DFT results

formula	symmetry	case	functional	remark	atomic volume [Å³ per atom]	measured
Zn8AlGa	C2/m	-1.5% biaxial strain in the (001) plane	hybrid DFT (HSE06)	doubtful: it relaxed to a cell whose proportions differ from the given one's by over 8%	15.4	-
3R-NbS2	-	-	r2SCAN+D3(BJ)	-	19.4	-
Ti3SiB	Cmcm, no. 63	at a pressure of 4 GPa	DFT (PBEsol)	-	13.5	-
IrNi3Cu4	I4/mmm, no. 139	at a pressure of 15 GPa	SevenNet-0 (machine-learned potential)	-	11.1	-
TaNbC2	P-6m2, no. 187	at a pressure of 5 GPa	hybrid DFT (HSE06)	-	10.8	-
Ni3AlGa2	P4/mmm	at 2.5 GPa	DFT (PBEsol)	-	11.7	-
C40 VSi2	P6222, no. 180	under uniaxial strain of +2% in the [0001] direction	DFT (r2SCAN)	-	12.7	unstrained VSi2 (P6422): volume = 12.82 Å³/atom (diffraction)
TiMo2S3Se3	Cm	-	HSE06+D3(BJ)	-	18.1	-
Pb2C	Fm-3m	-	vdW-DF-cx	-	23.6	-
AsSbSTe2	Imm2, no. 44	-	SevenNet-l3i5 (machine-learned potential)	-	27.8	-
W2Mo2S2Te5Se	Cm, no. 8	-1.5% isotropic strain within the (001) plane	CHGNet 0.3.0+D3(BJ) (machine-learned potential)	-	21.7	-
CoNi5	Cmmm, no. 65	-	DFT (PBEsol)	-	10.4	-